With a photodiode's simulation (drift-diffusion, with HSE06's gap and carriers and r2SCAN's spectrum), we obtain for the silver beryllium tin telluride Ag2BeSnTe4 in I-4 a photodetector bandwidth of 32.81 GHz, a bandwidth-efficiency product (BEP) of 32.13 GHz and a saturation current density J_sat of 8755.9 A/cm².

With r2SCAN+U, we obtain for ordered W0.5Mo0.5O2 in Cmmm a maximum on-site magnetic moment of 1.74 μB, a magnetic polarization J of 0.66 T and an energy of the lowest non-ferromagnetic order relative to the ferromagnetic state of 18 meV per magnetic atom.

Calculations on ZnInAsTe in R3m with HSEsol (remark: without LO-TO splitting) yield a highest phonon wavenumber at q = 0 (without LO–TO splitting) of 232 cm^-1.

Calculations on the iron iridium bromide FeIrBr6 in P-31c with r2SCAN+U+rVV10 yield a maximum on-site magnetic moment of 3.98 μB, a magnetic polarization J of 0.00 T and an energy of the lowest non-ferromagnetic order relative to the ferromagnetic state of -9 meV per magnetic atom.

Calculations on Zr2Cd3 intermetallic in I4/mmm with r2SCAN yield a ρ_calc of 7.97 g/cm3, a signed distance to the hull of all other phases (positive above) of 36 meV atom⁻¹, an atomization energy per atom of 3.03 eV per atom and a density of states at the Fermi level of 0.61 per eV per atom.

Calculations on CaTlPb2 intermetallic in P42/mmc with r2SCAN yield a net magnetization of 0.00 μ_B/atom.

With r2SCAN with the gap of HSE06, with independent particles, we obtain for Tl2Te3O7 in P-1 a thin-film extinction coefficient (k) at λ = 193 nm of 1.38 and an index of refraction of the film at 193 nm of 2.19.

Calculations on ZnSeO3·H2O in P21/c with AMSET without the carriers' screening of phonons (r2SCAN's bands fitted to HSE06's, with spin-orbit coupling) yield an AMSET hole drift mobility at T = 600 K of 1 cm² V⁻¹ s⁻¹, a p-type PF_max (AMSET, 600 K) of 2.0 μW/(cm K²), an AMSET-predicted Seebeck coefficient α at nh = 10¹⁹ cm⁻³ and T = 600 K of 562 μV K⁻¹, a maximum p-type thermoelectric figure of merit at 600 K (assumed κL) of 0.11, a μh (AMSET, 600 K, second-best axis) of 1 cm² V⁻¹ s⁻¹ and an intrinsic hole–polar-phonon scattering rate at 600 K of 767.7 per ps.

With r2SCAN+rVV10, we obtain for antiperovskite Ho3InN an atomic volume of 21.4 Å³/atom. Experiment gives it a volume of 21.59 Å³/atom (diffraction).

With r2SCAN, we obtain for Ti4CN3 in R-3m a photon-energy span of the hyperbolic band of 0.00 eV, a C* of 13, a CIELAB L* of 61, a CIE a* of 13, a b* value of 3 and a minimum plasma energy over polarizations of 5.54 eV.

Calculations on the indium iodide InI2 in Pnna with a calculation of effective masses (r2SCAN on HSE06's structure, without spin-orbit coupling) yield a vertical energy spacing from the valence band edge to the next band below of 0.12 eV.

Calculations on Pr2Cu5Al5 intermetallic in Pmmm with r2SCAN yield an atomic volume of 16.9 Å³/atom.

With r2SCAN+rVV10, from the Fermi surface, we obtain for Ta4BTe8 in Pbam an average plasma frequency of 1.86 eV.

Calculations on ZrP2O6F2 in P-3m1 (scheme: MBD-FI, parts: layers) with HSE06+TS (on r2SCAN+D3's structures) yield a HSE06+TS exfoliation energy of 18.7 meV/Å^2.

Calculations on delafossite CuFeO2 in R-3m with r2SCAN+U, Reuss's bound at 300 K yield a r2SCAN+U Reuss bulk modulus BR at 300 K of 144.4 GPa. When it is measured, the bulk modulus is 148 GPa (powder, high-pressure X-ray diffraction).

Calculations on MgZr2Ga2 in P4/mbm with Meep, on r2SCAN yield an image contrast of the mask's dense lines of 93.6 % and a mask ΔBF between two pitches of 7.6 nm.

Calculations on α-Nb2C in Pnma with r2SCAN yield a r2SCAN resistivity of a square wire of width 8 nm at 300 K, including any spin-orbit correction of 64.1 micro-ohm cm, an electron Drude lifetime τD at T = 300 K from r2SCAN, with spin–orbit correction if any of 27.0 fs, a resistivity due to phonon scattering at 77 K, calculated with Ziman's formula of 3.74 micro-ohm cm, a plasma frequency (r2SCAN, with any SOC correction) of 2.24 eV, a temperature coefficient of the phonon-limited resistivity at 300 K (r2SCAN, with any spin-orbit correction) of 0.416 % per K and a resistivity anisotropy ρ_max/ρ_min (r2SCAN, with any spin-orbit correction) of 1.42.

With HSE06, we obtain for SrCuSF in P4/nmm an atomic volume of 17.0 Å³/atom. In experiments on it, the volume is 16.94 Å³/atom (diffraction).

With HSE06, we obtain for La4O4Se3 in Amm2 a calculated band gap of 2.21 eV. Experiment gives it a band gap of 1.9 eV (powder, diffuse reflectance).

Calculations on Co5Rh intermetallic in Cm with PBEsol yield a maximum on-site magnetic moment of 1.77 μB, a magnetic polarization J of 1.53 T, a Fermi-level spin polarization magnitude of 35 % and an energy of the lowest non-ferromagnetic order relative to the ferromagnetic state of 45 meV per magnetic atom.

With r2SCAN, we obtain for the (112) surface of barium bismuth oxide Ba2BiO4 in I4/mmm a WF of 2.41 eV.

Calculations on the lanthanum telluride LaTe2 in Pma2 with r2SCAN+rVV10, for the best-conducting or the mean polarisation yield a photon energy at which the interband ε2 reaches 1 for the best-conducting or the mean polarization of 0.48 eV.

With r2SCAN, we obtain for the (10-11) surface of MgBe2As2 in P-3m1 a specific surface energy of 0.50 J m⁻².

Calculations on the 8H-SiC (10-11) surface with r2SCAN (remark: may be polar) yield a specific surface energy of 3.72 J m⁻². In experiments on SiC (phase not stated), the mean surface energy is 2.8 J/m² (ceramic).